DFT results

Formula  Symmetry  Case  Functional  Remark  Result  measured
titanite-type CaGe₂O₅  C2/c  Ba_Ca, 1 in 4  PBEsol  -  lattice parameter a 6.644 Å; length of lattice vector b 8.913 Å; c 6.933 Å; average nearest-neighbor distance at the 7-coordinate dopant site 2.619 Å; ΔV_atom/V_atom 3.231 %  -
Ag2AuSn  Cmcm  -  r2SCAN  -  density of states N(E) averaged over approximately E_F ± 0.4 eV 0.309 states/eV per atom  -
SrCa₂YSe₄  P2/m  neutral V_Sr, 32-atom cell, from the pure elements  PET-OMat-S (machine-learned potential)  -  ΔE_f 1.57 eV  -
antiperovskite Ca₃SnO  Pm3̄m  -  HSE06  -  calculated maximum gap around the Fermi energy 0.396 eV; calculated HOMO-LUMO energy gap ΔE_HL 0.396 eV  -
HfIrSn  F4̄3m  -  r2SCAN  -  E_form -0.79 eV per atom  -
Ca₂AuCu₃Ge₄  P4̄m2  -  EV93  -  density of states N(E) averaged over approximately E_F ± 0.4 eV 0.381 states/eV per atom  -
AgCu₃(110)  P4/mmm  5.7 Å film  PBEsol  -  WF 4.66 eV  -
CaMgPt₂Al₂(101̄0)  P3̄m1  11.4 Å film  MS-B86bl  doubtful: it includes the strain energy of another functional's geometry  surface energy γ 1.67 J/m2  -
stannite-type Cu₂CdSnTe₄  -  S_Te, 12.5% S  r2SCAN  -  lattice parameter a 6.176 Å; c 12.18 Å; average nearest-neighbor distance at the 4-coordinate dopant site 2.438 Å; ΔV_atom/V_atom -4.048 %  -
CsTlTe(112̄0)  P3m1  7.5 Å film  r2SCAN  -  CBM depth below vacuum 2.08 eV  -
monoclinic Pt₃Si(110)  -  9.1 Å film  PBEsol  -  WF 5.49 eV  -
4H-Ge  P63/mmc  W substituting for Ge (site 2 of 2), 1 in 32  r2SCAN0  -  calculated maximum gap around the Fermi energy 1.329 eV; calculated HOMO-LUMO energy gap ΔE_HL 1.329 eV; cell spin magnetic moment 2 μB; maximum spin magnetic moment on a single atom 1.397 μB  -
NbInS₂  -  (112̄0) thin film, about 8 Å thick, with Ta for the outermost Nb  vdW-DF3-opt1  doubtful  density of states N(E) averaged over approximately E_F ± 0.2 eV 0.584 states/eV per atom  -
MgBiS₂Br  -  (100) thin film, about 13 Å thick (on the ordered crystal's own axes), with Sb for the outermost Bi  HISS  -  ionization energy 6.49 eV  -
ZrIr2Si  Cmcm  (001) surface, 13.8 Å film  r2SCAN+SOC  -  density of states N(E) averaged over approximately E_F ± 0.2 eV 0.660 states/eV per atom  -
Fe₂CoSn₃  Cmmm  Pt_Co, 1 in 6  optPBE-vdW  doubtful: it includes the strain energy of another functional's geometry  energy of substitution -0.35 eV  -
MgGaSnN₃  Cc  neutral V_Ga, 36-atom cell  r2SCAN  -  cell spin magnetic moment 3 μB; maximum spin magnetic moment on a single atom 0.701 μB  -
SrScIn  -  (100) thin film, about 7 Å thick (on the ordered crystal's own axes), with Al for the outermost In  TM  -  density of states N(E) averaged over approximately E_F ± 0.2 eV 1.026 states/eV per atom  -
paolovite (Pd₂Sn)  -  -  r2SCAN  -  lattice parameter a 5.669 Å; length of lattice vector b 4.368 Å; c 8.169 Å; ρ 10.89 g cm⁻³; mean NN distance 2.701 Å; minimum atomic pair distance r_min 2.688 Å  a = 5.662 Å (X-ray diffraction, on the paper's own axes), density 11.08 g/cm³ (paolovite, calculated from cell, X-ray)
Sc₄Ir₇Ge₆  Im3̄m  Si_Ge, 1 in 12  r2SCAN+SOC  -  density of states N(E) averaged over approximately E_F ± 0.4 eV 0.387 states/eV per atom  -
K₂AuP  Cmcm  -  r2SCAN  -  lattice parameter a 9.767 Å; length of lattice vector b 7.408 Å; c 6.203 Å  a = 9.787, b = 7.395, c = 6.168 Å (diffraction, on the paper's own axes)
AgTl₂VCl₆  -  (101̄0) thin film, about 12 Å thick (on the ordered crystal's own axes)  PBEsol  -  WF 4.95 eV  -
manganese aluminum(101)  P4/mmm  10.7 Å film  HISS  -  total magnetic moment per atom 1.86 Bohr magnetons per atom  -
MgAs2  -  (001) film, about 8 Å thick  HISS  -  CBM depth below vacuum 3.27 eV  -
Sc₃Ru₂In₃  P31m  neutral V_Sc, 24-atom cell, from the pure elements  PBEsol  -  ΔE_f 3.32 eV  -
Hf₃Sn₂S₃Se₇  P3m1  As_S (site 2 of 3), 1 in 9  BEEF-vdW  doubtful: it includes the strain energy of another functional's geometry  energy of substitution 2.66 eV  -
Ag₂V₃S₆Se(101̄0)  P6̄2m  4.7 Å film  PBEsol  -  WF 4.86 eV  -
WRh₅  P6̄2m  -  PBEsol  -  min. optical phonon freq. at Γ (imag. as negative) 144.6 cm^-1  -
D0c Pt₃Al  -  Co_Al, 1 in 8  PBEsol  -  energy of substitution 3.18 eV  -
Y₅RhPd₄(110)  P4/mmm  9.8 Å film  r2SCAN  -  mean NN distance 2.863 Å; slab thickness d between the centres of the outermost atoms 7.492 Å; minimum atomic pair distance r_min 2.747 Å  -
ZnHg₂S₃  P1  -  LDA  doubtful: the cell and its end members may not have kept one structure  enthalpy of mixing ΔH_mix from the P3221 end members HgS and ZnS 20.84 meV/atom  -
HfZrMoZn  F4̄3m  -  PBEsol  -  C44 59.28 GPa; Poisson's ratio (Voigt–Reuss–Hill average) 0.360; polycrystalline longitudinal sound velocity 4.529 km/s; v_t (polycrystal) 2.116 km/s; Debye temperature derived from elastic moduli 271.4 K  -